| Crystal | Space group | Case | Functional | Remark | Result | lab value |
|---|---|---|---|---|---|---|
| platinum(IV) selenide (PtSe₂) | - | S_{Se} defect in a sheet, on 1 of 24 sublattice sites | DFT (PBEsol) | - | lattice parameter along the a axis 3.693 angstrom; vertical distance between the top and bottom atoms 2.648 angstrom; doped-site bond distance d_avg, averaged over the 3 nearest neighbours 2.391 angstrom; relative variation of the area per atom -0.416 % | - |
| ordered Ge₁.₅Si₁.₅N₄ | Cc, #9 | C_{N} defect (site 5 of 8), on 1 of 16 sublattice sites | DFT-LDA | - | calculated widest gap in the density of states around E_F 2.404 eV; calculated E_gap (HOMO-LUMO) 0.358 eV | - |
| CdNa₂SiO₄ | C222₁, #20 | Ge_{Si} defect, on 1 of 4 sublattice sites | SevenNet-0 (machine-learned potential) | - | substitution energy E_sub 3.33 eV | - |
| rhombohedral lanthanum aluminium oxide (11-20) | - | 10.7 Å thick layer | PBE0@PBE | - | calculated direct band gap 6.236 eV | bulk LaAlO3 (rhombohedral perovskite, R-3c): band gap 5.5 eV (single crystal, 300 K, VUV optical absorption) |
| GaTlSSe | - | As_{S} defect in a sheet, 11.1% As substitution | rVV10 | doubtful | vacuum work function 5.56 eV | - |
| Fe2Co | Fmmm | - | DFT (r2SCAN) | doubtful: it includes the strain energy of another functional's geometry | E_form -0.10 eV per atom | - |
| ordered Sn₀.₇₅Ge₀.₂₅ (11-20) | P3m1, #156 | 9.1 Å film with H-terminated surfaces | DFT (PBE) | - | surface energy referenced to the bulk and molecular H₂ 0.397 J m-2 | - |
| ScGe₂NbO₈ | I-4, #82 | neutral V_{O} defect (site 1 of 2), 24-atom simulation cell | DFT (PBEsol) | - | maximum atomic displacement in the host lattice 0.289 angstrom | - |
| L12 AuAg₃ | Pm-3m, #221 | - | DFT (PBEsol) | - | E_form -0.05 eV per atom | - |
| Fe2O3 | R-3c | - | PET-OMat-S (machine-learned potential) | - | volume per atom 10.6 A^3/atom | volume 10.06 Å³/atom (diffraction) |
| Zn₄MgLi₃Ca₂Ba₂ | Pm, #6 | - | DFT (PBE) | - | E_form -0.11 eV per atom | - |
| ScInNP | R3m, #160 | neutral V_{In} defect, 28-atom simulation cell | DFT (PBEsol) | - | mean radial displacement of the defect's first coordination shell (positive outward) -0.405 angstrom; maximum atomic displacement in the host lattice 1.769 angstrom | - |